Calculations on rhombohedral In$_{3}$Se (R-3m, No. 166) with r²SCAN+rVV10 yield a volume of 26.1 Å^3/atom.
With DFT (r2SCAN), we obtain for Ti3CuAl2N (Fd-3m) a volume of 13.2 Å^3/atom.
Calculations on Sn8Te7Se (R3m) with r²SCAN+rVV10 yield a volume of 31.5 Å^3/atom.
With hybrid DFT (HSE06), we obtain for orthorhombic Mg$_{2}$TeO$_{5}$ (Cmcm, No. 63) a volume of 12.1 Å^3/atom.
With DFT (r2SCAN), we obtain for melilite-type Sr$_{2}$ZnSi$_{2}$O$_{7}$ a volume of 13.8 Å^3/atom.
With r²SCAN+rVV10, we obtain for Rb3SbO3 (P213) a volume of 23.1 Å^3/atom.
Calculations on trigonal MgZn$_{2}$N$_{2}$ (P-3m1, No. 164) with rev-vdW-DF2 yield a volume of 11.0 Å^3/atom.
With DFT (r2SCAN), we obtain for hexagonal Ti$_{5}$Si$_{3}$ (P6$_{3}$/mcm, No. 193) a volume of 15.3 Å^3/atom. Measurements on Ti5Si3 (P63/mcm) find a volume of 15.57 Å³/atom (diffraction).
Calculations on tetragonal Ba$_{3}$Sn$_{2}$ (P4$_{3}$2$_{1}$2, No. 96) with DFT (r2SCAN) yield a volume of 40.2 Å^3/atom.
With DFT (r2SCAN), we obtain for tetragonal Pr$_{2}$PdGa$_{7}$ (P-4m2, No. 115) a volume of 19.5 Å^3/atom.
With DFT (r2SCAN), we obtain for Fe2P-type Pd$_{2}$Si a volume of 14.1 Å^3/atom. As measured, it has a volume of 13.94 Å³/atom (diffraction).
Calculations on orthorhombic Sr$_{3}$P$_{4}$ (Fdd2, No. 43) with hybrid DFT (HSE06) yield a volume of 26.0 Å^3/atom. As measured, Sr3P4 (Fdd2) has a volume of 25.90 Å³/atom (diffraction).
With r²SCAN+rVV10, we obtain for tetragonal LaBi$_{2}$O$_{4}$I (P4/mmm, No. 123) a volume of 19.3 Å^3/atom. Experiment gives LaBi2O4I (P4/mmm) a volume of 19.32 Å³/atom (diffraction).
Calculations on monoclinic ZrSnO$_{4}$ (P2/c, No. 13) with PBE0 yield a volume of 12.1 Å^3/atom.
Calculations on hexagonal AgCuGa$_{2}$O$_{4}$ (P-6m2, No. 187) with DFT (r2SCAN) yield a volume of 11.5 Å^3/atom.
Calculations on triclinic GaAl$_{3}$O$_{6}$ (P-1, No. 2) with DFT (r2SCAN) yield a volume of 9.6 Å^3/atom.